cubic BaTiO3 (Pm-3m), +1.8% shear strain between [001] and [110] by PBE (remark: doubtful: the result may have an error that comes from the set-up or the analysis) → m_e* 0.61 m0 [measured: BaTiO3 (P4mm): electron mass 6.5 m_e (n-type)]
rhombohedral Sc₃GaAlN₅ (#160) by PBE → m_e* 0.40 m0
trigonal InAl₂P₂As (#156) by PW91 (remark: doubtful) → m_e* 0.13 m0
W4S7Se (P3m1), -3% uniaxial strain along [11-20], other dimensions held by rev-vdW-DF2 (remark: doubtful) → m_e* 0.53 m0
rhombohedral CsBe₂BO₃F₂ (#155) by PBEsol → m_e* 0.50 m0
monoclinic Hf₂ZrGeO₈ (#8) by r2SCAN (remark: doubtful) → m_e* 0.99 m0
trigonal ZnS (#156) by PBEsol → m_e* 0.17 m0 [measured: ZnS (F-43m): electron mass 0.2 m_e (infrared cyclotron resonance in pulsed fields)]
Ge2CO6 (C222) by r2SCAN → m_e* 0.48 m0
monoclinic ordered GeS₀.₂₅Te₀.₇₅ (#6), (010)-plane biaxial strain: +4.5% by r2SCAN+rVV10 (remark: doubtful) → m_e* 0.38 m0
tetragonal LaNbO₄ (#115), at the lattice parameters of YNbO₄ by r2SCAN → m_e* 0.79 m0
trigonal ScGe₂SbTe₅ (#156) by PBE → m_e* 0.26 m0
rhombohedral Ca₂SrP₂O₈ (#166), uniaxially strained by +1.2% along [0001] by PBEsol → m_e* 1.38 m0